With PBEsol, we obtain for Mn13Fe3 (Amm2) (+1.2% biaxial strain in the (100) plane) (remark: doubtful) a calculated bandgap energy of 0.0 eV. Calculations on trigonal Pb3Zn3S2Se4 (#164) with r2SCAN yield a formation energy per atom of -0.6 eV/atom. With PBEsol, we obtain for monoclinic CaCuF6 (#12) (remark: doubtful: the run may have ended in a false, metastable or unconverged electronic or spin state) a mean density of states in a window of roughly ±0.2 eV centred on E_F of 0.450 states/eV per atom and a largest atomic spin magnetic moment of 0.000 Bohr magnetons. Calculations on trigonal TaWNb2S8 (#156) with rVV10 yield an atomic volume of 20 A^3/atom. With PBEsol, we obtain for tetragonal BaCu2SnGe (#107) (+1.2% biaxial strain parallel to (001)) a mean density of states in a window of roughly ±0.2 eV centred on E_F of 0.419 states/eV per atom, an E_strain of 2.195 meV atom⁻¹ and a half-trace of the in-plane stress tensor (compression negative) of 1.373 GPa. Calculations on CrRu2 (C2/m) (+2.4% biaxial strain in the (001) plane) with rMGGAC yield a mean density of states in a window of roughly ±0.2 eV centred on E_F of 1.030 states/eV per atom. Calculations on orthorhombic CdSn2Se2Te (#36) (lattice parameters set to PbSn2Se2Te values) with LDA yield a mean density of states in a window of roughly ±0.4 eV centred on E_F of 0.222 states/eV per atom. With AM05, we obtain for tetragonal Hf2Co2Au (#127) an atomic volume of 15 A^3/atom. With MS-PBEl, we obtain for tetragonal Lu2Ni3MnGe4 (#115) a mean density of states in a window of roughly ±0.2 eV centred on E_F of 0.498 states/eV per atom, a degree of spin polarisation around E_F of 17.79 % and a largest atomic spin magnetic moment of 3.056 Bohr magnetons. With LDA, we obtain for orthorhombic Ba3Ga2Ge2 (#71) (-2.4% biaxial strain parallel to (001)) a calculated bandgap energy of 0.0 eV. With HSE12, we obtain for monoclinic NbWMoSe6 (#8) (-2% biaxial strain parallel to (010)) a calculated bandgap energy of 0.0 eV. Calculations on monoclinic Na4GaI5 (#12) with r2SCAN (remark: doubtful) yield a m_e* of 0.57 m_0. Calculations on cubic LiGa3 (#221) with PBEsol yield a formation energy per atom of -0.2 eV/atom. With r2SCAN, we obtain for tetragonal CdPbAs2 (#122) a mass density of 6.498 g/cm^3, a mean NN distance of 2.675 Å, a cell length a of 6.219 Å, a cell parameter along the c axis of 12.41 Å and a mean distance between the lead site and the 4 closest atoms of 2.723 Å. With rVV10, we obtain for triclinic C19Cr2Fe3O19Sb2 (#2) (remark: doubtful: the cell isn't fully relaxed) an atomic volume of 16 A^3/atom. Experiment gives it a volume of 16.67 Å³/atom (293 K, diffraction). With HSE06, we obtain for tetragonal Fe5CoPd2Ni2 (#123) (+2% equibiaxial strain in (001), other strain components zero) (remark: doubtful: it relaxed to a cell whose proportions differ from the given one's by over 8%) a mean density of states in a window of roughly ±0.2 eV centred on E_F of 0.247 states/eV per atom, a degree of spin polarisation around E_F of -4.70 %, a largest atomic spin magnetic moment of 3.576 Bohr magnetons, an E_strain of 4.612 meV atom⁻¹ and a half-trace of the in-plane stress tensor (compression negative) of 4.385 GPa. With HSE06+D3, we obtain for triclinic C10H6S2 (#2) a longest S–neighbour distance in the first coordination sphere of 1.728 Å. With HSEsol, we obtain for rhombohedral MgMnRh2 (#166) a mean density of states in a window of roughly ±0.4 eV centred on E_F of 0.346 states/eV per atom and a largest atomic spin magnetic moment of 4.210 Bohr magnetons. With HSE06, we obtain for orthorhombic BaSiOSe2 (#19) (lattice parameters set to SrSiOSe2 values) a bulk modulus B_0 of 39 GPa. Calculations on tetragonal TiPtAu (#107) with RPA@PBEsol (remark: doubtful: it includes the strain energy of another functional's geometry) yield a formation energy per atom of -0.7 eV/atom. Calculations on tetragonal CsBe4As3 (#123) (+3% uniaxial deformation along [001]) with PBEsol yield an atomic volume of 19 A^3/atom. Calculations on cubic GeHfO3 (#221) (under 3 GPa pressure) with MS-PBEl yield a calculated minimum vertical band gap of 1.976 eV. Calculations on PtCd8 (I4/mmm) with PBEsol yield an atomic volume of 19 A^3/atom. Calculations on BeHgZn8Se6Te4 (C2) with SOGGA yield a m_e* of 0.09 m_0. With BEEF-vdW, we obtain for orthorhombic TaMoIr2Co4 (#65) a magnetization M of 0.1 Bohr magnetons per atom. With PBEsol, we obtain for Pd8Ni3Pt (P1) (-1.6% uniaxial strain along [100]) a longest Pt–neighbour distance in the first coordination sphere of 2.843 Å and a mean transverse strain ε_trans of 0.662 %. Calculations on hexagonal AgFeO2 (silver ferrite) (#194) (↑↓↑↓ spin order) with WC yield a largest atomic spin magnetic moment of 1.020 Bohr magnetons and a ΔE vs. the FM-start solution of 9.662 meV per Fe atom. With PBEsol+D3(BJ), we obtain for tetragonal Sr4CaZn (#123) (-3.6% equibiaxial strain in (001), other strain components zero) a mean density of states in a window of roughly ±0.2 eV centred on E_F of 1.116 states/eV per atom. Calculations on tetragonal Mn4Pd3Ni (#139) (lattice parameters set to Mn4Co3Ni values) with r2SCAN yield a mean density of states in a window of roughly ±0.2 eV centred on E_F of 0.461 states/eV per atom, a degree of spin polarisation around E_F of -52.51 %, a largest atomic spin magnetic moment of 3.857 Bohr magnetons and a M_orb for the most magnetic atomic species of 0.010 Bohr magnetons. Calculations on rhombohedral V8Ga4BC3 (#160) (+0.8% biaxial strain parallel to (0001)) with r2SCAN yield a cell length a of 5.869 Å, a cell parameter along the c axis of 19.36 Å, a mass density of 6.327 g/cm^3, a mean NN distance of 2.191 Å, a shortest Ga nearest-neighbour distance of 2.687 Å and a longest Ga–neighbour distance in the first coordination sphere of 3.210 Å. With HSE06, we obtain for Ge2Ga2Te5 (P-3m1) a calculated bandgap energy of 0.0 eV. Calculations on Sn3Hg3Se2Te4 (Cm) with r²SCAN+rVV10 yield an atomic volume of 28 A^3/atom.